Calculated properties

r2SCAN+U predicts that KMnCrF6 in F-43m has a ρ of 3.33 g/cm³ and a ΔE vs. competing phases of -5 meV/atom. In experiments on KMnCrF6 (tetragonal), the density is 3.43 g/cm³ (pycnometry).
DFT-PBE predicts that TbMg₇ in R3̄m, rhombohedral has a formation energy of -0.03 eV/atom.
DFT-r2SCAN predicts that TiVS2 in P-6m2 has a maximum local moment m_max of 1.76 μB, a magnetisation μ0M of 0.00 T, an absolute spin polarisation at the Fermi level of 0.0 % and an energy advantage of parallel spin alignment over the best alternative arrangement of -119 meV per magnetic atom.
r2SCAN+U predicts that Sr₃Co₂O₆ in C2/m, monoclinic has a formation energy of -2.26 eV/atom.
RPBE predicts that SrP2O6 in C2 (compare: structure) has a V_RPBE of 15.39 Å^3/atom and a RPBE formation energy of -2.331 eV/atom. Experimentally, SrP2O6 (phase not stated) has a formation enthalpy of -587.5 kcal/mol (derived from vapour pressure data, Knudsen effusion). Experimentally, SrP2O6 (P21/c) has a volume of 13.76 Å³/atom (diffraction).
DFT-r2SCAN gives KSnSb in P6₃mc, hexagonal a ρ of 4.21 g/cm³, a ΔE vs. competing phases of -43 meV/atom and a cohesive energy per atom of 2.66 eV/atom.
DFT-r2SCAN predicts that LaCdPb in P6̄2m, hexagonal has a mean atomic volume of 29.5 Å^3/atom.
HSEsol predicts that BaSrI₄ in P2₁2₁2₁, orthorhombic has a magnetization M of 0.00 μB/atom.
DFT-r2SCAN gives Li₂MgO₂ in P3̄m1, trigonal a magnetization M of 0.00 μB/atom.
r2SCAN+U+rVV10 predicts that NaMn₂O₃(OH) in P1̄, triclinic has a calculated minimum vertical gap between the valence and conduction bands of 2.05 eV.
DFT-r2SCAN predicts that Tm₃Mg₅Ir₈ in Pm3̄m, cubic (remark: 4f moments left out) has a magnetization M of 0.00 μB/atom.
HSE06 with spin-orbit coupling predicts that LiBiTe₂ in P6₃mc, hexagonal has a calculated E_gap of 0.47 eV.
DFT-r2SCAN gives CrMoF₆ in Fm3̄m, cubic a bulk modulus K of 114 GPa.
DFT-r2SCAN predicts that AgRuF6 in R-3 has a ρ of 4.57 g/cm³ and a cohesive energy per atom of 3.65 eV/atom.
HSEsol gives BaPb₂Cl₆ in P3̄1m, trigonal a magnetization M of 0.00 μB/atom.
r2SCAN+rVV10 gives Cs₂BeSiO₄ in Cmc2₁, orthorhombic a ρ of 4.65 g/cm³, a ΔE vs. competing phases of 5 meV/atom and a cohesive energy per atom of 5.37 eV/atom.
r2SCAN+U predicts that BaGa2O4 in Ima2 has a formation energy of -2.53 eV/atom.
a study of an altermagnet's splitting in HSE06 (with r2SCAN+U's k-mesh correction) gives NiFeO(AsO₄) in P4₁22, tetragonal (remark: from a coarse k-mesh) a HSE06-calculated average altermagnetic (AM) splitting of opposite-spin bands of 0.087 eV.
r2SCAN+rVV10 predicts that CsCdI₃ (caesium cadmium triiodide) in Pnma, orthorhombic has a magnetization M of 0.00 μB/atom.
r2SCAN+U+rVV10 predicts that Co3CrI8 in C2/m has a maximum local moment m_max of 3.72 μB, a magnetisation μ0M of 0.00 T and an energy advantage of parallel spin alignment over the best alternative arrangement of -9.3 meV per magnetic atom.
DFT-PBE predicts that Ge₃O₃(BO₃)₂ in R32, rhombohedral (no spin) has a mean atomic volume of 15.8 Å^3/atom.
r2SCAN+rVV10 gives Rb₂MgSiS₄ in I4̄, tetragonal a magnetization M of 0.00 μB/atom.
HSE06+D3 gives claudetite I (diarsenic trioxide) a formation energy of -1.19 eV/atom. In experiments on As2O3 (P21/c), the formation enthalpy is -313 kcal/mol for As4O6 (monoclinic, 298 K).
DFT-PBEsol gives AgIO₃ (silver(I) iodate) in Pna2₁, orthorhombic a ρ of 6.36 g/cm³. When AgIO3 (orthorhombic, Pca21) is measured, the density is 5.89 g/cm³.